Simulation summary

Crystal; Symmetry; System; Theory; Remark; Result; expt.
Mo₂Ti₃; I4/mmm; -; DFT (PBEsol); without LO-TO splitting; highest Γ-point phonon frequency 277 1/cm; -
GaAl₃Ca₄As₄O₄; P1; -; MACE-MPA-0 (machine-learned potential); -; average volume per atom 19.9 Å^3/atom; -
stannite-type CuMn2InSe4; I-42m; -2.25% biaxial strain in the (001) plane, other dimensions held; AM05; -; theoretical VBM–CBM gap 0.95 eV; -
ScZr3Al2; P-4m2; -; r2SCAN meta-GGA; -; E_form -0.26 eV per atom; -
RhRu₇; Cmm2; -; PET-MAD-S 1.6 (machine-learned potential); -; average volume per atom 13.5 Å^3/atom; -
Cu₃Rh₂; I4/mmm; under an applied pressure of 16 GPa; TASK; -; "electronic density of states near the Fermi level (within about 0.2 eV) 0.826 states/eV per atom; spin polarisation in the vicinity of the Fermi level -45.74 %; maximum spin magnetic moment on a single atom 0.685 μ_B"; -
V₂SSeTe₂; P3m1; -; rVV10; -; average volume per atom 23.1 Å^3/atom; -
rock-salt baria; Fm3̄m; -; DFT (PBEsol); without LO-TO splitting; highest Γ-point phonon frequency 78 1/cm; highest zone-centre phonon 146 cm⁻¹ (infrared TO mode)
MoRu2Ni; P-6m2; at 1.5 GPa; WC; -; "electronic density of states near the Fermi level (within about 0.2 eV) 1.320 states/eV per atom; avg. Fermi velocity vF 3.083 10⁵ m/s"; -
Mn₂Cd₃SeTe₄; I4̄m2; in the unit cell of Cd₃Zn₂SeTe₄; PBEsol+U; -; magnetic moment per atom 1.00 μB per atom; -
Al₆TaCu; P4/mmm; -; HSE06 hybrid DFT; -; electronic density of states near the Fermi level (within about 0.2 eV) 0.409 states/eV per atom; -
Nb₅VN₃; Cm; -; PET-OMat-S (machine-learned potential); without LO-TO splitting; highest Γ-point phonon frequency 589 1/cm; -
WPd3; I4/mmm; -; DFT-LDA; -; theoretical VBM–CBM gap 0.00 eV; -
TiIn₂ZnO₆; R3; -1.5% axial strain in the [0001] direction; HSE06 hybrid DFT; -; theoretical VBM–CBM gap 4.00 eV; -
PdAuCu; I4mm; -; HSE06 hybrid DFT; -; theoretical VBM–CBM gap 0.00 eV; -
GaIn₃AsPSb₂; Cm; biaxial ε∥ = -0.5%, (001) plane; r2SCAN meta-GGA; -; "energy relative to the unstrained structure 0.431 meV/atom; mean biaxial stress (tension positive) -0.474 GPa"; -
Li2InAlSe4; I-4; -; MACE-MPA-0 (machine-learned potential); -; "C44 25.84 GPa; Poisson's ratio νH in the Hill approximation 0.274; longitudinal wave speed cL in a polycrystal 3.792 km/s; speed of sound (shear waves, polycrystal) 2.116 km/s; Debye temperature from elastic constants 238.9 K"; -
Ti₂HgZnO₆; R3; -; DFT (PBEsol); -; K0 164 GPa; -
Zn₄HgSSe₄; R3m; -; DFT (PBEsol); -; average volume per atom 22.9 Å^3/atom; -
Ni6Ge2Si; P-62m; +2% biaxial strain in the (0001) plane; DFT (PBEsol); -; "electronic density of states near the Fermi level (within about 0.2 eV) 0.397 states/eV per atom; energy relative to the unstrained structure 1.526 meV/atom"; -
BiIn₂SbS₆; Pmn2₁; -; r2SCAN meta-GGA; -; average volume per atom 24.6 Å^3/atom; -
Sc2CoIn; Cmmm; -; PBEsol+DMFT; -; "largest persistent d-electron local moment in the paramagnet 0.372 μ_B; max. d-shell μ_inst 1.474 μ_B; quasiparticle mass enhancement 1/Z 1.490"; -
B2 cobalt monosilicide; -; +0.5% axial strain in the [001] direction; PET-OMat-S (machine-learned potential); -; minimum optical phonon frequency ω_min at the Γ point (imaginary modes negative) 264.9 1/cm; -
zinc-blende beryllium telluride; -; -1% axial strain in the [001] direction; vdW-DF3-opt2; -; average volume per atom 22.0 Å^3/atom; -